Simulation summary

According to r²SCAN, C16 Al₂Cu (remark: doubtful: it includes the strain energy of another functional's geometry) has a heat of formation of -0.15 eV atom⁻¹. Experiment gives it a formation enthalpy of -9.75 kcal/mol (298 K).
At the DFT-LDA level, tetragonal Sr₂ZrPbO₆ (I4/m, no. 87) (remark: doubtful: it includes the strain energy of another functional's geometry) shows a heat of formation of -2.90 eV atom⁻¹.
According to GGA-PBE, cubic TbNi₄Sb₁₂ (Im3̄, no. 204) has a heat of formation of -0.20 eV atom⁻¹.
According to MACE-MPA-0 (machine-learned potential), rhombohedral ordered AlP₀.₅As₀.₅ (R3m, no. 160) has a heat of formation of -0.55 eV atom⁻¹.
According to PBE+U, Cu6Ti2CrF18 (P-3m1) has a heat of formation of -2.46 eV atom⁻¹.
At the MACE-MPA-0 (machine-learned potential) level, monoclinic Hg₃S₂Se (Cm, no. 8) shows a heat of formation of -0.16 eV atom⁻¹.
At the DFT-LDA level, hexagonal TiMoSi (P6̄2m, no. 189) (remark: doubtful: it includes the strain energy of another functional's geometry) shows a heat of formation of -0.62 eV atom⁻¹.
According to GGA-PBE, tetragonal AgCu₂AuSn₂ (I4mm, no. 107) has a heat of formation of -0.03 eV atom⁻¹.
According to SevenNet-0 (machine-learned potential), tetragonal AlTaO₄ (P4̄m2, no. 115) has a heat of formation of -2.72 eV atom⁻¹.
According to rSCAN, CsCl-type IrGa (Pm-3m) has a heat of formation of -0.46 eV atom⁻¹. Experiment gives IrGa (Pm-3m) a formation enthalpy of -86.6 kJ/mol (298 K, direct synthesis calorimetry).
According to MACE-MPA-0 (machine-learned potential), MgRuO3 (Pnma) has a heat of formation of -1.72 eV atom⁻¹.
According to SevenNet-0 (machine-learned potential), trigonal Ce₂YO₃ (P3̄m1, no. 164) has a heat of formation of -2.90 eV atom⁻¹.